First-principles data

| compound | space group | case | theory | result |
|---|---|---|---|---|
| PdTi4Zn | P4/mmm | pH: 7 | a Pourbaix diagram (r2SCAN+rVV10, with tabulated energies of ions and oxides) | Pourbaix decomposition energy at pH 7 and 1.23 V 6.56 eV atom⁻¹; mole fraction of constituent elements other than O and H leached or evolved as gas at 1.23 V, pH 7 17 %; Pilling–Bedworth ratio for the O-containing solids formed at pH 7 and 1.23 V 1.6 |
| Hg3(BO3)2 | R-3c | - | DFT-HSE06 | calculated minimum vertical gap between the valence and conduction bands 4.05 eV; calculated band gap with SOC 3.93 eV |
| ZnMoO4 | P-1 | - | r2SCAN, of the electrons alone, at long wavelengths | refractive index n 1.883; n_max − n_min 0.063 |
| Ni2Ge3O8 | C2/m | neutral O vacancy, O-rich | r2SCAN+U | ΔEf 4.88 eV |